Calculated properties

Calculations on ordered MgS0.25Se0.25Te0.5 (C2/m, No. 12) with SevenNet-0 (machine-learned potential) yield a G_VRH of 25.25 GPa, an E_Hill of 65.84 GPa, a Poisson's ratio from the Hill-averaged bulk and shear moduli of 0.304, a speed of sound (longitudinal, polycrystalline) of 4.634 km/s, a transverse elastic wave velocity in the polycrystal of 2.461 km/s and a Debye characteristic temperature from elastic data of 287.6 K.
With PET-OMat-S (machine-learned potential), we obtain for Ni4InSn2Sb (Pmm2, No. 25) a G_VRH of 36.74 GPa, an E_Hill of 98.71 GPa, a Poisson's ratio from the Hill-averaged bulk and shear moduli of 0.343, a speed of sound (longitudinal, polycrystalline) of 4.178 km/s, a transverse elastic wave velocity in the polycrystal of 2.041 km/s and a Debye characteristic temperature from elastic data of 267.1 K.
With PET-OMat-S (machine-learned potential), we obtain for PdCoAuIn (Pmmm, No. 47) a G_VRH of 40.83 GPa, an E_Hill of 110.2 GPa, a Poisson's ratio from the Hill-averaged bulk and shear moduli of 0.349, a speed of sound (longitudinal, polycrystalline) of 3.792 km/s, a transverse elastic wave velocity in the polycrystal of 1.824 km/s and a Debye characteristic temperature from elastic data of 241.6 K.
Calculations on Hg3Zn2Te5 (Cm) with Stillinger-Weber (force field) yield a G_VRH of 16.46 GPa, an E_Hill of 44.16 GPa, a Poisson's ratio from the Hill-averaged bulk and shear moduli of 0.341, a speed of sound (longitudinal, polycrystalline) of 3.074 km/s, a transverse elastic wave velocity in the polycrystal of 1.508 km/s and a Debye characteristic temperature from elastic data of 159.8 K.
Calculations on NbFe2Si (Fm-3m) with SevenNet-0 (machine-learned potential) yield a G_VRH of 51.74 GPa, an E_Hill of 146.0 GPa, a single-crystal elastic constant C11 of 324.2 GPa, a single-crystal elastic constant C12 of 246.6 GPa, a single-crystal elastic constant C44 of 62.72 GPa and a Poisson's ratio from the Hill-averaged bulk and shear moduli of 0.411.
Calculations on La2SnBr2 (P-3m1, No. 164) with rev-vdW-DF2 yield a G_VRH of 13.45 GPa, an E_Hill of 34.07 GPa, a single-crystal elastic constant C11 of 58.43 GPa, a single-crystal elastic constant C12 of 23.15 GPa and a single-crystal elastic constant C13 of 18.16 GPa.
Calculations on CaH2S2 (P-3m1) with rVV10 yield a G_VRH of 10.38 GPa, an E_Hill of 26.78 GPa, a single-crystal elastic constant C11 of 43.54 GPa, a single-crystal elastic constant C12 of 23.69 GPa and a single-crystal elastic constant C13 of 10.65 GPa.
With DFT-PBEsol, we obtain for fluorite-type tin(IV) oxide (Fm-3m, No. 225) a G_VRH of 63.06 GPa, an E_Hill of 171.9 GPa, a single-crystal elastic constant C11 of 507.5 GPa, a single-crystal elastic constant C12 of 59.17 GPa, a single-crystal elastic constant C44 of 16.67 GPa and a Poisson's ratio from the Hill-averaged bulk and shear moduli of 0.363. Experimentally, SnO2 (P42/mnm) has a shear modulus of 101.8 GPa (single crystal, average of measured elastic constants), a Young's modulus of 263 GPa (298 K) and a Poisson's ratio of 0.29 (298 K).